Computed values

At the HSE06 hybrid DFT level, Ti3Ir2NiAl3 (P-62m) (+1.5% biaxial strain in the (0001) plane) shows a mean atomic volume of 14.9 A^3/atom.
According to DFT (PBEsol), monoclinic Ga<sub>4</sub>NP<sub>2</sub>As (Cm, monoclinic) (biaxial ε<sub>∥</sub> = +2.4%, (001) plane) has a mean atomic volume of 18.7 A^3/atom.
At the DFT (PBEsol) level, tetragonal titanium(IV) sulfide (I4<sub>1</sub>/amd, tetragonal) shows a mean atomic volume of 18.8 A^3/atom. As measured, TiS2 (C2/m) has a volume of 39.12 Å³/atom (diffraction).
According to HSE06 hybrid DFT, rhombohedral BaCdSe<sub>2</sub>O<sub>6</sub> (R-3, rhombohedral) has a mean atomic volume of 16.6 A^3/atom. As measured, BaCdSe2O6 (Pnma) has a volume of 16.10 Å³/atom (273 K, diffraction).
According to r2SCAN meta-GGA, K4SiGeAs4 (I222) has a mean atomic volume of 30.3 A^3/atom.
According to HSE06 hybrid DFT, orthorhombic ZrTiC<sub>2</sub> (Pmmn, orthorhombic) has a mean atomic volume of 11.5 A^3/atom.
At the BEEF-vdW level, monoclinic Sr<sub>2</sub>Sb<sub>2</sub>O<sub>2</sub>S<sub>3</sub> (C2/m, monoclinic) (biaxial ε<sub>∥</sub> = +2.4%, (001) plane) shows a mean atomic volume of 23.6 A^3/atom.
At the r2SCAN meta-GGA level, rhombohedral BaSbO<sub>3</sub> (R-3, rhombohedral) (biaxial ε<sub>∥</sub> = -2.25%, (11-20) plane) shows a mean atomic volume of 14.9 A^3/atom.
At the MACE-MPA-0 (machine-learned potential) level, monoclinic CaAuO<sub>2</sub> (C2/m, monoclinic) shows a mean atomic volume of 14.5 A^3/atom.
According to PET-MAD-S 1.6 (machine-learned potential), triclinic V<sub>2</sub>TaWGe<sub>8</sub> (P-1, triclinic) has a mean atomic volume of 15.0 A^3/atom.
At the r2SCAN+D3(BJ) level, Pb2Ca2IBr7 (Cm) shows a mean atomic volume of 35.4 A^3/atom.
According to r2SCAN meta-GGA, Ti2Ni2GeSi (R3m) has a mean atomic volume of 14.5 A^3/atom.